Simulation summary

C2 Ce1 W1 in Pnma by r2SCAN → net magnetic moment 0.0 μB per atom
Ca1 N2 U1 in R-3m by r2SCAN (remark: the magnetic order is undecided) → net magnetic moment 0.5 μB per atom
CsLuO2 in P63/mmc by r2SCAN → net magnetic moment 0.0 μB per atom
Co1 F2 O2 Te1 in I41md by r2SCAN → net magnetic moment 0.0 μB per atom
VOBr2 (vanadium oxydibromide) in Immm by r²SCAN+rVV10 → net magnetic moment 0.0 μB per atom
P2 S7 Sn3 in R3 by r²SCAN+rVV10 → net magnetic moment 0.0 μB per atom
ScP3O9 (scandium metaphosphate) in Cc by r²SCAN0 → net magnetic moment 0.0 μB per atom
NaCdSb in Pnma by HSEsol → net magnetic moment 0.0 μB per atom
antiperovskite tetramanganese nitride in Pm-3m by PBE → net magnetic moment 0.3 μB per atom [experiment: saturation moment per atom 0.24 μB]
KCrO2 in P63/mmc by r2SCAN → net magnetic moment 0.0 μB per atom
Co2 Cu3 Y4 in P2/m by r2SCAN → net magnetic moment 0.0 μB per atom
Cs2MnI6 in Fm-3m by PBE → net magnetic moment 0.0 μB per atom
CaMn2O4 in Pbcm by r²SCAN+U → net magnetic moment 0.0 μB per atom
Hg3 S2 Se1 in C2 by r²SCAN+D4 → net magnetic moment 0.0 μB per atom
RbNaP2O6 in C2 by r2SCAN → net magnetic moment 0.0 μB per atom
Ge1 Mg4 Si1 in P4/mmm by r2SCAN → net magnetic moment 0.0 μB per atom
VRuBe2 in Fm-3m by r2SCAN → net magnetic moment 0.0 μB per atom
Ti6CSb2N in Fm-3m by PBE → net magnetic moment 0.4 μB per atom
Ba2 C1 O6 Te1 in Pm by r2SCAN → net magnetic moment 0.0 μB per atom
Ca1 Si1 Sr1 in F-43m by r²SCAN+rVV10 → net magnetic moment 0.0 μB per atom
CsPb2ReO6 in P21/m by r2SCAN → net magnetic moment 0.0 μB per atom
CoFe2TiO6 in R3 by r²SCAN+U → net magnetic moment 0.7 μB per atom
MnF2·H2O in Amm2 by r²SCAN+U → net magnetic moment 0.0 μB per atom
Li2 Mg1 Pb1 in F-43m by r2SCAN → net magnetic moment 0.0 μB per atom
As1 Np1 Se1 in P21/m by r2SCAN → net magnetic moment 0.0 μB per atom
Ag1 Al3 S5 in P21 by r²SCAN+rVV10 → net magnetic moment 0.0 μB per atom
K4Sn in Im-3m by r²SCAN+rVV10 → net magnetic moment 0.0 μB per atom
Bi25 Cl27 O24 in Cm by r²SCAN+rVV10 → net magnetic moment 0.0 μB per atom
Ga2 Gd4 Ni3 Ru3 in C2/m by r2SCAN → net magnetic moment 2.3 μB per atom
MnRhP in F-43m by r2SCAN → net magnetic moment 1.1 μB per atom [experiment: MnRhP (P-62m): saturation moment per atom 1 μB (4.2 K, magnetization)]
Mn1 Ni3 O4 in I4/mmm by r²SCAN+U → net magnetic moment 0.0 μB per atom
K2 Mg1 Sn1 in P63/mmc by r²SCAN+rVV10 → net magnetic moment 0.0 μB per atom